Simulation summary

With r2SCAN, we obtain for ZrTa3C4 (Cmmm) a volume of 11.5 Å³ per atom.

Calculations on Ho4GaS3 (Pm-3m) with r2SCAN yield a volume of 21.6 Å³ per atom.

Calculations on NaPt4Ge2 (P42/mnm) with r2SCAN yield a volume of 17.0 Å³ per atom.

Calculations on hexagonal calcium vanadium oxide (Ca$_{10}$V$_{6}$O$_{25}$) (P$\bar{6}$, #174) with r2SCAN yield a volume of 14.3 Å³ per atom.

Calculations on Li4Pt3Zn2 (Cccm) with r²SCAN+rVV10 yield a volume of 13.1 Å³ per atom.

Calculations on tetragonal sodium aluminum selenide (NaAlSe$_{2}$) (I4/mcm, #140) with r2SCAN yield a volume of 23.1 Å³ per atom. Experimentally, NaAlSe2 (C2/c) has a volume of 24.88 Å³/atom (diffraction).

With r2SCAN, we obtain for SrPt(BO3)2 (R-3) a volume of 11.5 Å³ per atom.

Calculations on Cd3Ga2Te6 (C2) with HSE06 yield a volume of 33.8 Å³ per atom.

Calculations on orthorhombic copper magnesium zinc oxide (CuMg$_{14}$ZnO$_{16}$) (Pmmm, #47) with r²SCAN+U yield a volume of 9.3 Å³ per atom.

With HSE06, we obtain for orthorhombic ZrNbO$_{4}$F (P222$_{1}$, #17) a volume of 13.2 Å³ per atom.

With HSE06, we obtain for rhombohedral Ba$_{3}$SrZn$_{2}$W$_{2}$O$_{12}$ (R3m, #160) a volume of 13.2 Å³ per atom.

With PBEsol, we obtain for rock-salt ScSe a volume of 19.6 Å³ per atom. When it is measured, the volume is 20.09 Å³/atom (diffraction).

With revTPSS, we obtain for Pd5CuIn2 (P4/mmm) a volume of 15.2 Å³ per atom.

Calculations on monoclinic intermetallic MnRuSn (C2/m, #12) with r2SCAN yield a volume of 16.1 Å³ per atom.

With HSE06, we obtain for monoclinic ScOF a volume of 11.5 Å³ per atom. In experiments on ScOF (P21/c), the volume is 11.46 Å³/atom (diffraction).

With r2SCAN, we obtain for FePt2 (I4/mmm) a volume of 14.4 Å³ per atom.

Calculations on monoclinic zirconium tantalum carbide (Zr$_{5}$TaC$_{6}$) (C2/m, #12) with r2SCAN yield a volume of 12.7 Å³ per atom.

Calculations on orthorhombic La(CN$_{2}$)F (Cmcm, #63) with rev-vdW-DF2 yield a volume of 13.2 Å³ per atom.

With r2SCAN, we obtain for cubic intermetallic MgNi$_{4}$Pt (F$\bar{4}$3m, #216) a volume of 12.3 Å³ per atom.

Calculations on tetragonal intermetallic Fe$_{4}$CoAl$_{5}$ (P4/mmm, #123) (no spin) with r2SCAN yield a volume of 11.4 Å³ per atom.

With r2SCAN, we obtain for Tb2Rh6Si (Fm-3m) a volume of 16.4 Å³ per atom.

With HSE06, we obtain for orthorhombic yttrium telluride (Y$_{2}$Te$_{3}$) (Fddd, #70) a volume of 35.2 Å³ per atom.

Calculations on ScGeSi (Cmcm) with r2SCAN yield a volume of 17.7 Å³ per atom.

Calculations on Sr2Ca2Bi2O (I4/mmm) with r2SCAN yield a volume of 28.7 Å³ per atom.